PBE gives La<sub>9</sub>InN<sub>6</sub> [Cmmm] a net magnetization of 0.00 μB per atom.

VASP (PBEsol with hybrid band edges) gives Ga-doped Ge (10^18 cm⁻³) grown at 900 °C (remark: an upper limit) a base-10 logarithm of the compensating charge per cubic centimeter of 12.

r2SCAN+rVV10 gives Au3NbSe4 [P-43m] a volume of 27.0 Å^3/atom.

r2SCAN+rVV10 gives SrZr2TeS3 [I4/mmm] a theoretical band gap E<sub>g</sub> of 0.00 eV.

r2SCAN+rVV10 gives BaS<sub>2</sub> [C2/c] a net magnetization of 0.00 μB per atom.

r2SCAN gives Si: silicon with 1 Al and 1 F added, in charge state +1, structure a33fa4 a relative energy (starting structure = 0) of -0.40 eV.

PBE predicts that BaCuSi [P6<sub>3</sub>/mmc] has a volume of 25.3 Å^3/atom.

a hybrid's calculation of manganese's light (HSE06 ΔSCF on r2SCAN+U's structure, scaled to measurement) predicts that scheelite-type SrZnF<sub>4</sub> (ion: Mn2+, site: Sr) has a photon energy of Mn(II) emission of 2.51 eV.

r2SCAN predicts that a (103)-oriented ThCo<sub>2</sub>P<sub>2</sub> surface [I4/mmm] has a r2SCAN E<sub>ads</sub>(CH<sub>4</sub>, molecular) of -0.20 eV.

r2SCAN+rVV10 predicts that tetragonal BiOCl [P4/nmm] has a net magnetization of 0.00 μB per atom.

the study of a defect (r2SCAN, against HSE06's band edges) gives substitutional Te on the I site (Te<sub>I</sub>) in CuI [R3m] an E<sub>form</sub> (mid-gap Fermi level, growth conditions favoring the defect) of 0.03 eV.

In experiments on ZnCN2 (I-42d), the band gap is 4.32 eV (indirect gap). HSE06 predicts that ZnCN2 [I-42d] has a theoretical band gap E<sub>g</sub> of 4.94 eV.

PBE gives the TiN electrode on a dielectric bilayer of 2.1 nm HfO<sub>2</sub> and 0.5 nm SiO<sub>2</sub> with 1 tantalum, 3 nitrogen and 4 hafnium atoms in the capping, oxygen and contact planes respectively an interface separation work (W<sub>sep</sub>) of 6.82 J/m^2.

Our DFT code (PBEsol) gives HfO2: polar orthorhombic HfO2 with 3 O removed, in charge state +2, structure e2a57e a relative energy (starting structure = 0) of 0.06 eV.

r2SCAN+rVV10 gives a (10-11)-oriented Sc<sub>6</sub>F<sub>11</sub> surface [R-3m] a surface formation energy of 0.05 J/m^2.

PBE predicts that a (111)-oriented B2 YIn surface [Pm-3m] has a workfunction of 3.62 eV.